Compound & Space group & Case & experiment & Theory & Remark & Result \\
\hline
BaSrCd4As4 & P-3m1 & 1 + 1 superlattice & - & GLLB-SC & - & direction-averaged hole mass m$_{h}$ (harmonic mean) 0.120 m_e \\
monoclinic ordered Sn$_{0.5}$Ge$_{0.5}$Te$_{0.5}$Se$_{0.5}$ & Pm & - & - & LDA & doubtful: the gap is so narrow that the bands may be inverted & direction-averaged hole mass m$_{h}$ (harmonic mean) 0.234 m_e \\
orthorhombic Hf1 O4 Sn1 & Cmmm & - & - & PBE & - & direction-averaged hole mass m$_{h}$ (harmonic mean) 1.738 m_e \\
hexagonal S2 W1 & P6$_{3}$/mmc & - & S2 W1 (single-layer 2H, P63/mmc): hole mass 0.45 m_e (monolayer, doped, 85 K, ARPES) & revPBE & - & direction-averaged hole mass m$_{h}$ (harmonic mean) 0.624 m_e \\
orthorhombic ordered ScTa$_{0.5}$Nb$_{0.5}$O$_{4}$ & Cmmm & 2/2 SL & - & PBE & - & direction-averaged hole mass m$_{h}$ (harmonic mean) 2.177 m_e \\
monoclinic Br1 Cl1 Pd1 & Cc & 1/1 SL & - & PBE & doubtful & direction-averaged hole mass m$_{h}$ (harmonic mean) 1.886 m_e \\
HfZrSn2S6Se2 & P3m1 & 1 + 1 superlattice & - & GLLB-SC & - & direction-averaged hole mass m$_{h}$ (harmonic mean) 0.380 m_e \\
orthorhombic ordered In$_{0.5}$Ga$_{0.25}$Al$_{0.25}$As$_{0.5}$P$_{0.5}$ & Pmm2 & 3/3 SL & - & LDA & - & direction-averaged hole mass m$_{h}$ (harmonic mean) 0.135 m_e \\
chalcopyrite ZnGeAs$_{2}$ & I$\bar{4}$2d & - & hole mass 0.4 m_e (chalcopyrite) & r²SCAN & - & direction-averaged hole mass m$_{h}$ (harmonic mean) 0.091 m_e \\
tetragonal Ag1 Cl2 Na1 & P4/nmm & 2/2 SL & - & PBE & - & direction-averaged hole mass m$_{h}$ (harmonic mean) 0.749 m_e \\
KLaHf2O6 & Pmm2 & - & - & PBEsol & doubtful & direction-averaged hole mass m$_{h}$ (harmonic mean) 1.764 m_e \\
GaAlP2 & Pmc21 & - & - & PBEsol & - & direction-averaged hole mass m$_{h}$ (harmonic mean) 0.344 m_e \\
orthorhombic ordered Zn$_{0.5}$Cd$_{0.5}$S$_{0.5}$Te$_{0.25}$Se$_{0.25}$ & Fmm2 & 1/1 SL & - & PBE & - & direction-averaged hole mass m$_{h}$ (harmonic mean) 0.206 m_e \\
orthorhombic As1 I1 S1 & Pnma & - & - & rev-vdW-DF2 & - & direction-averaged hole mass m$_{h}$ (harmonic mean) 0.509 m_e \\
orthorhombic Al1 Ga1 In1 N3 & Pmm2 & 1/1 SL & - & PBE & - & direction-averaged hole mass m$_{h}$ (harmonic mean) 0.481 m_e; VRH shear modulus G 87.05 GPa; E$_{Hill}$ 220.9 GPa \\
orthorhombic ordered CaMgAsI$_{0.5}$Br$_{0.5}$ & Pmm2 & 1/1 SL & - & PBEsol & - & direction-averaged hole mass m$_{h}$ (harmonic mean) 1.745 m_e \\